Calculated properties

| Formula | Space group | Method | Remark | E_f [eV per atom] | observed |
|---|---|---|---|---|---|
| Sn2Ge3Se2Te3 | Imm2 | r²SCAN | - | -0.1 | - |
| GaPt | R-3m | r²SCAN-L | doubtful: it includes the strain energy of another functional's geometry | -0.5 | GaPt (P213): formation enthalpy -115 kJ/mol (give or take 0.024, by direct synthesis calorimetry) |
| MoTi3Si4 | Pmmm | HSE | doubtful: it includes the strain energy of another functional's geometry | -0.5 | - |
| NaCuSe | P63/mmc | r²SCAN | - | -0.7 | - |
| Ta4CoFe3 | P4/mmm | HSE | - | 0.0 | - |
| SbSO | I4/mmm | rSCAN | doubtful: it includes the strain energy of another functional's geometry | -0.8 | - |
| Ge7Si6C | R3m | GGA-PBEsol | - | 0.2 | - |
| HgAg2SiSe4 | Pmn21 | GGA-PBEsol | - | -0.2 | - |
| Ga2MgTe4 | Ama2 | LDA | doubtful: it includes the strain energy of another functional's geometry | -0.4 | - |
| Zn4HgCd3Se8 | R3m | GGA-PBEsol | - | -0.5 | - |
| Sn2LaPt | Cmcm | PET-MAD-S 1.6 (machine-learned potential) | - | -0.9 | - |
| IrCrHf2 | P4/mmm | HSE | - | -0.4 | - |
| GaRu8Ge2 | Immm | HSE | - | 0.0 | - |
| CaS2 | C2/c | RPA@r²SCAN | - | -1.6 | - |
| Co3Mn | R-3m | MACE-MPA-0 (machine-learned potential) | - | 0.0 | - |
| CaBa3Ge2O8 | P-3m1 | MS2 | doubtful: it includes the strain energy of another functional's geometry | -2.5 | - |